{"compound": "simple cubic Sn", "method": "PBE+D3(BJ)", "remark": "doubtful", "N(E) within ~0.2 eV of E_F [states/eV per atom]": 0.572, "average electron speed at the Fermi level [10⁵ m/s]": 13.28}
{"compound": "Zr3CN", "space_group": "R3c, rhombohedral", "system": "+3.6% biaxial strain in the (0001) plane, other dimensions held", "method": "DFT (LDA)", "N(E) within ~0.2 eV of E_F [states/eV per atom]": 0.797, "strain-induced change in total energy [meV atom⁻¹]": 53.69, "half-trace of the in-plane stress tensor (compression negative) [GPa]": 15.35}
{"compound": "ZnCdAl", "space_group": "P4mm, tetragonal", "system": "-3% uniaxial strain along [110]", "method": "DFT-PBE", "N(E) within ~0.2 eV of E_F [states/eV per atom]": 0.275, "average electron speed at the Fermi level [10⁵ m/s]": 10.32}
{"compound": "PtPd2NiSi4", "space_group": "Pm, monoclinic", "system": "+2% uniaxial strain along [010]", "method": "DFT-PBE", "N(E) within ~0.2 eV of E_F [states/eV per atom]": 0.256}
{"compound": "Ba2ZrSnSe6", "space_group": "P4/mmm, tetragonal", "method": "SCAN", "N(E) within ~0.2 eV of E_F [states/eV per atom]": 0.357}
{"compound": "Sr2TiMnSe6", "space_group": "Fm-3m, cubic", "method": "DFT-PBE", "N(E) within ~0.2 eV of E_F [states/eV per atom]": 0.438, "near-E_F spin polarization [%]": 27.71, "largest atomic spin magnetic moment [Bohr magnetons]": 3.289}
{"compound": "SrGeSe3", "space_group": "R32", "method": "DFT-PBE", "remark": "doubtful", "N(E) within ~0.2 eV of E_F [states/eV per atom]": 0.307}
{"compound": "Ir4Cd", "space_group": "R-3m", "system": "-0.75% biaxial strain in the (0001) plane", "method": "DFT-r2SCAN", "N(E) within ~0.2 eV of E_F [states/eV per atom]": 0.875, "strain-induced change in total energy [meV atom⁻¹]": 3.426, "half-trace of the in-plane stress tensor (compression negative) [GPa]": -4.864}
{"compound": "Co", "space_group": "Fm-3m, cubic", "experiment": "Co (cubic close-packed (fcc), nanocrystalline, Fm-3m): ordered moment 1.8 μB (film, 21.6 nm, for Co, 300 K, SQUID magnetometry)", "method": "PBEsol+SOC", "N(E) within ~0.2 eV of E_F [states/eV per atom]": 1.187, "average electron speed at the Fermi level [10⁵ m/s]": 3.643, "largest atomic spin magnetic moment [Bohr magnetons]": 1.718}
{"compound": "ZrNb3N4", "space_group": "R-3m, rhombohedral", "method": "DFT-PBEsol", "remark": "doubtful", "N(E) within ~0.2 eV of E_F [states/eV per atom]": 0.456}
{"compound": "Ir2GeSi2", "space_group": "I4/mmm", "system": "+2.25% biaxial strain in the (001) plane", "method": "DFT-PBEsol", "N(E) within ~0.2 eV of E_F [states/eV per atom]": 0.459, "strain-induced change in total energy [meV atom⁻¹]": 15.09, "half-trace of the in-plane stress tensor (compression negative) [GPa]": 6.463}
{"compound": "ordered Sr0.5Ca0.5TaO3", "space_group": "I-42m, tetragonal", "system": "+3% biaxial strain in the (110) plane", "method": "DFT (LDA)", "N(E) within ~0.2 eV of E_F [states/eV per atom]": 0.267}
{"compound": "ordered Zr0.5Ti0.5Si2", "space_group": "F222, orthorhombic", "system": "+3.38% shear strain between [010] and [100]", "method": "vdW-DF2", "N(E) within ~0.2 eV of E_F [states/eV per atom]": 0.398, "strain-induced change in total energy [meV atom⁻¹]": 4.502, "shearing stress [GPa]": 2.549}
{"compound": "HfTa4C5", "space_group": "R-3m, rhombohedral", "method": "DFT-PBE", "N(E) within ~0.2 eV of E_F [states/eV per atom]": 0.274}
{"compound": "CoCuHg2", "space_group": "P4/mmm", "method": "BLYP", "N(E) within ~0.2 eV of E_F [states/eV per atom]": 1.004, "average electron speed at the Fermi level [10⁵ m/s]": 2.944, "near-E_F spin polarization [%]": -60.75, "largest atomic spin magnetic moment [Bohr magnetons]": 1.240}
{"compound": "WTiO4", "space_group": "Cmmm, orthorhombic", "system": "at 6 GPa", "method": "DFT-PBE", "N(E) within ~0.2 eV of E_F [states/eV per atom]": 0.574}
{"compound": "WTaGe2Si2", "space_group": "P4mm, tetragonal", "method": "DFT-PBEsol", "N(E) within ~0.2 eV of E_F [states/eV per atom]": 0.240}
{"compound": "CuInGaO4", "space_group": "R3m, rhombohedral", "method": "rVV10", "N(E) within ~0.2 eV of E_F [states/eV per atom]": 0.291, "near-E_F spin polarization [%]": -86.15, "largest atomic spin magnetic moment [Bohr magnetons]": 0.623}
{"compound": "LaPdInO4", "space_group": "I4mm, tetragonal", "method": "DFT-r2SCAN", "remark": "doubtful", "N(E) within ~0.2 eV of E_F [states/eV per atom]": 0.057}
{"compound": "Fe4Ni", "space_group": "Fmmm, orthorhombic", "system": "+1% biaxial strain in the (001) plane", "method": "WC", "N(E) within ~0.2 eV of E_F [states/eV per atom]": 1.037, "near-E_F spin polarization [%]": -0.97, "largest atomic spin magnetic moment [Bohr magnetons]": 2.474}
{"compound": "CuZr", "space_group": "Cm, monoclinic", "method": "DFT-PBE", "N(E) within ~0.2 eV of E_F [states/eV per atom]": 1.032}
{"compound": "GaBi", "space_group": "R-3m, rhombohedral", "method": "DFT-r2SCAN", "N(E) within ~0.2 eV of E_F [states/eV per atom]": 0.533}
{"compound": "β-NiGa", "method": "DFT-PBEsol", "N(E) within ~0.2 eV of E_F [states/eV per atom]": 0.424, "average electron speed at the Fermi level [10⁵ m/s]": 7.360}
{"compound": "B2 MgAu", "space_group": "Pm-3m, cubic", "method": "revPBE", "N(E) within ~0.2 eV of E_F [states/eV per atom]": 0.293, "average electron speed at the Fermi level [10⁵ m/s]": 13.28}
{"compound": "Hf3Cr3C4", "space_group": "P3m1, trigonal", "method": "DFT-r2SCAN", "N(E) within ~0.2 eV of E_F [states/eV per atom]": 0.196, "near-E_F spin polarization [%]": 11.07, "largest atomic spin magnetic moment [Bohr magnetons]": 2.666}
{"compound": "LaTiO2S", "space_group": "P4/mmm, tetragonal", "method": "DFT-r2SCAN", "N(E) within ~0.2 eV of E_F [states/eV per atom]": 0.374}
{"compound": "alpha-ZrSi", "method": "DFT-PBE", "N(E) within ~0.2 eV of E_F [states/eV per atom]": 0.265}
{"compound": "Mn3ZnN", "space_group": "Pm-3m", "system": "on the lattice of Ni3ZnN", "experiment": "unstrained Mn3ZnN (cubic, Pm-3m): ordered moment 0.617 μB (for Mn, 4.2 K, Mn I site)", "method": "revPBE", "N(E) within ~0.2 eV of E_F [states/eV per atom]": 0.849, "near-E_F spin polarization [%]": -20.42, "largest atomic spin magnetic moment [Bohr magnetons]": 1.488}
{"compound": "ordered Sn0.5Si1.5GeC", "space_group": "P3m1, trigonal", "method": "DFT-PBE", "N(E) within ~0.2 eV of E_F [states/eV per atom]": 0.220}
{"compound": "AgAlTe2", "space_group": "P4/mmm, tetragonal", "system": "at 1 GPa", "method": "DFT-PBE", "N(E) within ~0.2 eV of E_F [states/eV per atom]": 0.420, "average electron speed at the Fermi level [10⁵ m/s]": 8.237}
{"compound": "RbYAl8", "space_group": "C2/m, monoclinic", "system": "+1.5% biaxial strain in the (010) plane", "method": "DFT-r2SCAN", "N(E) within ~0.2 eV of E_F [states/eV per atom]": 0.236}
{"compound": "Hf2W3N5", "space_group": "I4/mmm, tetragonal", "method": "DFT (LDA)", "remark": "doubtful", "N(E) within ~0.2 eV of E_F [states/eV per atom]": 0.373}